Simulation summary

With PBE, we obtain for SrRh₄Sn₂ intermetallic (space group I4/mcm) a formation energy of -0.40 eV per atom.
Calculations on titanium tantalum vanadium boride (TiTaVB₆) (space group R3m) with PBE yield a cell volume per atom of 8.6 Å³/atom.
Calculations on Co₂O₂(SO₄)·2H₂O (space group I4̄) (compare: mixture) with PBEsol yield a V_PBEsol of 9.15 Å³/atom and a PBEsol formation energy of -1.175 eV per atom.
With r2SCAN, we obtain for lithium magnesium tin sulfide (Li₂MgSnS₄) (space group Pc) a net magnetic moment μ of 0.00 μB per atom.
With PBE, we obtain for Ca₂Pb intermetallic (space group Pnma) a formation energy of -0.56 eV per atom. In the lab, it shows a formation enthalpy of -51.5 kcal/mol (298 K).
With PBE, we obtain for Ru2MnSb (space group Fm-3m) a maximum local moment m_max of 3.49 Bohr magnetons, a μ0M of 0.77 T, a magnitude of the spin polarization at the Fermi level of 95 % and a ferromagnetic stabilization energy relative to the lowest competing magnetic order of 9 meV per magnetic atom. In the lab, it shows an ordered moment of 4.4 μB (for Mn, neutron diffraction).
Calculations on YFe3Co2 (space group Imm2) with r2SCAN yield a net magnetic moment μ of 1.84 μB per atom.
With PBE, we obtain for Li2NpTe2 (space group I4/mmm) a net magnetic moment μ of 1.00 μB per atom.
Calculations on calcium cobalt oxide (CaCo₄O₅) (space group C2/c) with r²SCAN+U yield a cell volume per atom of 13.0 Å³/atom.
With r²SCAN+rVV10, we obtain for Os2ZrSi (space group Fm-3m) (no spin) a formation energy of -0.45 eV per atom.
Calculations on rubidium lithium manganese oxide (RbLiMnO₂) (space group Amm2) (start: HSE06) with spin-polarised G₀W₀@HSE06 yield an onset of empty d states above EC in HSE06-based G0W0 of 1.82 eV.
With r2SCAN, we obtain for cobalt vanadium antimonide (Co₂VSb) (space group Fm3̄m) a maximum local moment m_max of 1.51 Bohr magnetons, a μ0M of 0.87 T, a magnitude of the spin polarization at the Fermi level of 100 % and a ferromagnetic stabilization energy relative to the lowest competing magnetic order of 95.1 meV per magnetic atom.
With the learned potential PET-OMATPES, at its own relaxed structure and not DFT's, we obtain for Eu2S3O12 (space group R32) a volume of the structure optimised with an ML potential alone of 18.15 Å³/atom, a formation energy ΔEf predicted by a machine-learned interatomic potential (MLIP) for its own relaxed structure of -2.073 eV per atom and a MLIP E_hull (MLIP-relaxed structure) of 37 meV/atom.
With r2SCAN, we obtain for Na2MoTcO6 (space group I4/m) a maximum local moment m_max of 1.19 Bohr magnetons, a μ0M of 0.00 T, a magnitude of the spin polarization at the Fermi level of 0.0 % and a ferromagnetic stabilization energy relative to the lowest competing magnetic order of -198 meV per magnetic atom.
Calculations on DyAu₄In intermetallic (space group F4̄3m) with PBE yield a formation energy of -0.44 eV per atom.
With r²SCAN+U, we obtain for cesium cobalt oxide (Cs₃Co₂O₅) (space group P1) a maximum local moment m_max of 2.89 Bohr magnetons, a μ0M of 0.06 T and a ferromagnetic stabilization energy relative to the lowest competing magnetic order of -249 meV per magnetic atom.